Simulation summary

Within GGA-PBEsol, 2H-Si is found to have a volume per atom of 20.1 A^3/atom. When Si (Fd-3m) is measured, the volume is 20.02 Å³/atom (diffraction).
Within rigid-ion Morse (force field), cubic BaZrO3 (+2.4% uniaxial strain along [111], other dimensions held) is found to have an E(ε) − E(0) of 7.435 meV/atom and a longitudinal stress in uniaxial tension (+) or compression (−) of 6.592 GPa.